Computed values

mu-Mo₆Co₇ by r²SCAN => density of states within about 0.4 eV of the Fermi level 1.064 states/eV per atom, spin polarisation near the Fermi level -20.79 %, largest spin moment on one atom 1.899 μB
VW₃Se₅Te₃ (P3m1, No. 156) by rVV10 => magnetic moment 0.08 μB per atom
HfTa₂Ge₂ (P4/mbm, No. 127), -1% [110] uniaxial strain by GGA-PBEsol => theoretical band gap 0.00 eV
C3H5N9 (P-1) by MS-PBEl => theoretical smallest direct gap 3.776 eV
InGe2Te3 (Immm) by HSE => density of states within about 0.2 eV of the Fermi level 0.301 states/eV per atom
In3AlO (Pm-3m), on the lattice of Sc3AlO by MACE-MPA-0 (machine-learned potential) => bulk modulus 30 GPa
ZrPd5Ag2 (I4/mmm) by EAM (force field) => volume 16.5 Å³ per atom
C10H9N3 (P-1) by HSE06+D3 => longest distance from N to its first shell of neighbours 1.451 Å
Hf₄TiTa (Amm2, No. 38) by r²SCAN => formation energy 0.18 eV per atom
Ta₃WC₄ (Pm3̄m, No. 221) by r²SCAN => density 14.68 g/cm³, mean distance to the nearest neighbour 2.221 Å, lattice constant a 4.442 Å, mean distance from the W site to its 6 nearest neighbours 2.221 Å
Ti3MoCo2Si2Ge (Ima2) by GGA-PBEsol => density of states within about 0.4 eV of the Fermi level 0.576 states/eV per atom, energy relative to the Pm order 1.974 meV/atom
Fe5Ga (Cmmm) by r²SCAN => formation energy -0.07 eV per atom
wolframite InNbO₄ by revTPSS => electron effective mass 1.09 electron masses
HfZrPt₁₂In₂ (I4/mmm, No. 139), under biaxial strain of +1.5% in the (110) plane by PET-MAD-S 1.6 (machine-learned potential) => volume 16.5 Å³ per atom
Ca₅B₃O₉F (Cm, No. 8) by r²SCAN => shortest distance from F to its first shell of neighbours 2.365 Å, longest distance from F to its first shell of neighbours 2.459 Å
KBiZr₂O₆ (R3, No. 146) by MACE-MPA-0 (machine-learned potential) => volume 14.9 Å³ per atom
C₈H₆Br₄ (P1̄, No. 2) by r2SCAN+D3(BJ) => volume 14.6 Å³ per atom; vs experiment: volume = 14.70 Å³/atom (100 K, diffraction)
C22H25Br2NO2S2Pb (P-1) by mTASK => theoretical smallest direct gap 2.272 eV
Sn (R3̄m, No. 166) by r²SCAN => elastic constant C44 5.30 GPa
Ta₅Cr₄ (I4/mmm, No. 139), under biaxial strain of -1% in the (110) plane by r²SCAN => strain normal to the (110) plane 1.131 %
CaLi₄As₂ (C2/m, No. 12), at the lattice parameters of CaLi₄P₂ by GGA-PBEsol => theoretical band gap 0.71 eV
Cu₂CdO₄ (I4₁/a, No. 88), (001) plane strained biaxially by +3%, remaining dimensions unchanged by SCAN0 => theoretical band gap 2.66 eV
ZnCu2Ag (P4/mmm) by HSE (remark: without LO-TO splitting) => highest zone-center phonon 197 cm⁻¹
WMo3Se8 (P-6m2), -1% biaxial strain in the (0001) plane by MGGAC => theoretical band gap 1.14 eV